DFT results

Calculations on TaFeSr2O6 (P4/mmm) (uniaxial strain ∥ [100]: +1.6%, transverse dimensions constant) with DFT-PBEsol yield a calculated energy band gap of 0.00 eV. Experimentally, TaFeSr2O6 (alloy, Pnma) has a band gap of 2.08 eV (nanostructure, diffuse reflectance).
Calculations on Pt2NCl (P-4m2) with PET-OMat-S (machine-learned potential) yield an elastic stiffness c44 of 11.31 GPa, a ν_H of 0.408, a longitudinal sound speed in the polycrystalline material of 3.628 km/s, a transverse elastic wave velocity in the polycrystal of 1.429 km/s and an elastic-constant Debye temperature T_D of 192.3 K.
Calculations on CrLa2CaO6 (R-3) with LAK yield a magnetic moment of 0.20 μ_B/atom.
With MACE-MPA-0 (machine-learned potential), we obtain for a 2D sheet of ReMoS3Se (biaxially strained in plane by -1%) an energy relative to the unstrained structure of 3.792 meV atom⁻¹ and a mean normal membrane stress (tension positive) of -2.009 N/m.
Calculations on GaAgK2Cl6 (Fm-3m) ((111) biaxial strain, ε = -1.5%) with DFT-PBEsol yield an energy relative to the unstrained structure of 1.855 meV atom⁻¹ and a direction-averaged in-plane stress σ_ip (positive for tension) of -0.617 GPa.
With PBE+D3(BJ), we obtain for HfTe2 (P-3m1) a bulk modulus B_0 of 32 GPa.
With DFT (LDA), we obtain for MnCaO2 (C2/m) ((001) biaxial strain, ε = -2.4%) (remark: doubtful) an average electron effective mass of 1.12 mₑ.
Calculations on SnTiO4 (R-3m) (in the HfSnO4 lattice) with DFT-PBEsol yield a mean nearest-neighbour (NN) spacing of 2.168 Å and an avg. NN distance at the Ti site (8 neighbors) of 2.156 Å.
Calculations on V2S5 (Cmmm) (Cmmm symmetry prior to relaxation) with DFT-PBEsol (remark: doubtful: it includes the strain energy of another functional's geometry) yield a formation energy per atom of -0.45 eV atom⁻¹.
Calculations on TlSe-type In0.5Ga0.5Se ((100) biaxial strain, ε = -3%) with DFT-r2SCAN yield a length of lattice vector c of 6.141 Å, a theoretical density of 5.650 g cm⁻³, a mean nearest-neighbour (NN) spacing of 2.583 Å, a min. Se–1NN distance of 2.420 Å, a longest center-to-vertex distance in the Se coordination polyhedron of 2.420 Å and a lattice strain Δd/d_0 of the (100) planes of 2.554 %. Measurements on unstrained In0.5Ga0.5Se (I4/mcm) find a = 8.051, c = 6.317 Å (X-ray diffraction).
With CHGNet 0.3.0 (machine-learned potential), we obtain for Zn2MgO3 (P3m1) (-3% biaxial (0001) strain at constant perpendicular cell length) a lowest q = 0 optical phonon frequency ν_opt (minus sign if imaginary) of 43.17 1/cm.
With r2SCAN+SOC, we obtain for ThP2 (P4/nmm) a formation energy per atom of -1.17 eV atom⁻¹.